Crystal & Space group & Case & Theory & Remark & Result & lab value \\
\hline
CrSe & Fm-3m & at 3 GPa & DFT-PBEsol & - & elastic constant C12 26.92 GPa; elastic constant C44 27.21 GPa; largest spin moment on one atom 3.513 μB; Poisson's ratio (Hill average) 0.279; longitudinal speed of sound in a polycrystal 4.825 km/s; transverse speed of sound in a polycrystal 2.671 km/s & CrSe (P63/mmc) at ambient pressure: ordered moment = 2.9 μB (powder, for Cr, in the basal plane, neutron diffraction) \\
ε-FeSi & P213 & at 2 GPa & GW (G₀W₀@PBE) & doubtful: the step to a band edge, which was taken from another method's bands, may not hold here & computed smallest direct gap 0.207 eV & FeSi (cubic FeSi (B20), P213) at ambient pressure: smallest direct gap = 0.07 eV (single crystal, 7 K, spectroscopic ellipsometry) \\
Bi$_3$SbTe$_6$ & - & 2D slab & DFT-PBE & - & formation energy -0.19 eV per atom & - \\
O$_3$ScTi & R$\bar{3}$c, #167 & fixed ScYO$_3$ cell & PW91 & - & magnetic moment 0.20 μB per atom & - \\
WNbSi2 & Pmc21 & - & DFT-PBEsol & - & density of states within about 0.2 eV of the Fermi level 0.693 states/eV per atom & - \\
RbLaSn2O6 & P4/mmm & +1.5% biaxial strain in the (100) plane & DFT-PBEsol & - & volume 13.8 Å³ per atom & - \\
MgCd2ZnSe4 & Amm2 & - & HSE06@PBE & - & computed band gap 1.90 eV & - \\
ordered PtSe$_{1.75}$Te$_{0.25}$ & Cm, #8 & biaxially strained by -0.8% in the (001) plane & rev-vdW-DF2 & - & volume 21.0 Å³ per atom & - \\
PbSi$_4$ & I$\bar{4}$m2, #119 & - & DFT-PBE & - & formation energy 0.26 eV per atom & - \\
Ir$_4$ZnZr & F$\bar{4}$3m, #216 & - & SevenNet-l3i5 (machine-learned potential) & - & formation energy -0.34 eV per atom & - \\
Pb3Se2Te & P-3m1 & +0.75% biaxial strain in the (0001) plane & PW91 & - & lowest optical phonon at the zone centre (negative if imaginary) 27.81 cm⁻¹ & - \\
Ge & - & - & DFT-r2SCAN & - & Poisson's ratio (Hill average) 0.196; Vickers hardness (empirical estimate) 8.169 GPa; longitudinal speed of sound in a polycrystal 5.210 km/s; transverse speed of sound in a polycrystal 3.203 km/s; elastic Debye temperature 370.7 K & Poisson's ratio = 0.278 (cubic), Knoop hardness = 780 kgf/mm² (diamond, 300 K), longitudinal speed of sound = 5400 m/s, transverse speed of sound = 3.26 km/s, Debye temperature = 360 K (3-layer polytype, calorimetric, fitted where Cm = half of 3R) \\
ordered GeSe$_{0.5}$Te$_{0.5}$ & Cm, #8 & biaxially strained by -2% in the (010) plane & DFT (LDA) & - & energy relative to the unstrained cell 6.598 meV/atom; mean in-plane stress, positive in tension -2.384 GPa & - \\
WMo2S6 & P3m1 & +2% uniaxial strain along [11-20], other dimensions held & PBE+D3(BJ) & - & hole mass (harmonic mean over directions) 0.650 m_e; energy relative to the unstrained cell 4.678 meV/atom; uniaxial stress, positive in tension 4.460 GPa & - \\
orthorhombic InS & Pnnm, #58 & - & LDA (VWN) & - & computed smallest direct gap 1.410 eV & smallest direct gap = 2.58 eV (orthorhombic, single crystal, 10 K, optical absorption) \\
O$_4$ScTa & P2$_1$, #4 & biaxially strained by +3% in the (100) plane & SevenNet-0 (machine-learned potential) & - & volume 11.6 Å³ per atom & - \\